Calculated properties

## TaTe₄ [P4/mcc, tetragonal]
MACE-MPA-0 (machine-learned potential) results
formation energy: -0.31 eV/atom

## Sc₅AlN₆ [P2/m, monoclinic], -2% uniaxial strain parallel to [001]
MACE-MPA-0 (machine-learned potential) results
energy relative to the unstrained cell: 5.714 meV/atom
uniaxial stress, positive in tension: -8.283 GPa

## Ti₃C₂Si MAX phase, ε_biax = +3% in the (0001) plane
DFT-LDA results
density of states within about 0.4 eV of the Fermi level: 0.325 states/eV per atom

## WSeTe [P6̄m2, hexagonal], +1.5% biaxial (0001) strain at constant perpendicular cell length
rev-vdW-DF2 results
calculated band gap: 0.34 eV

## ScYO₃ [R3c, rhombohedral]
DFT (PBE) results
calculated smallest direct gap: 4.581 eV

## ordered Sn₀.₅GeSi₁.₅N₄ [Pm, monoclinic], ε_biax = -2.4% in the (010) plane
r2SCAN meta-GGA results
volume: 11.4 Å³/atom

## LuFeCrO₄ [R3m, rhombohedral], +3.6% uniaxial strain parallel to [0001]
DFT (PBE) results
mean transverse strain: -0.999 %

## ordered In₀.₅Al₀.₅BN₂ [R3m, rhombohedral]
PET-OMAD-S (machine-learned potential) results
bulk modulus: 216 GPa

## TaO₂F [P4/mmm, tetragonal], uniaxial [001] strain of -3.6%, laterally clamped
HSE06@PBE results
calculated band gap: 3.33 eV
experimental value: unstrained TaO2F (perovskite-type with empty A site, Pm-3m): band gap 4.1 eV (powder, diffuse reflectance)

## MnCuV₂O₇ [C2, monoclinic]
SevenNet-l3i5 (machine-learned potential) results
volume: 13.2 Å³/atom

## Ta₂O₅ [P2₁/m, monoclinic]
PBE0+D3(BJ)-ATM results
calculated band gap: 5.20 eV
experimental value: Ta2O5 (phase not stated): band gap 4.2 eV (300 K)

## PbTiO3 [I4/mcm]
HSE06 hybrid DFT results
calculated band gap: 2.72 eV